formula & symmetry & system & method & cell volume per atom [Å³/atom] & observed \\
\hline
VWN2 & P4/mmm & - & DFT (PBE) & 9.7 & - \\
AlInP$_{2}$ & Pmn2$_{1}$, No. 31 & - & DFT (PBEsol) & 22.7 & - \\
NaCdO$_{2}$ & P4/mmm, No. 123 & - & r2SCAN meta-GGA & 12.1 & - \\
AlCoMnNb & F-43m, No. 216 & -0.5% biaxial strain in the (001) plane & DFT-LDA & 12.4 & - \\
HfTi$_{2}$SrO$_{6}$ & P4/mmm, No. 123 & - & DFT (PBEsol) & 11.3 & - \\
orthorhombic perovskite LaCrO3 & - & spin-paired calculation & DFT (PBE) & 11.5 & LaCrO3 (Pnma): volume 11.71 Å³/atom (diffraction) \\
zircon-type ScPO4 & I41/amd & - & DFT (PBE) & 10.8 & volume 10.43 Å³/atom (diffraction) \\
HfTiCN & P4/mmm, No. 123 & - & DFT (PBEsol) & 10.8 & - \\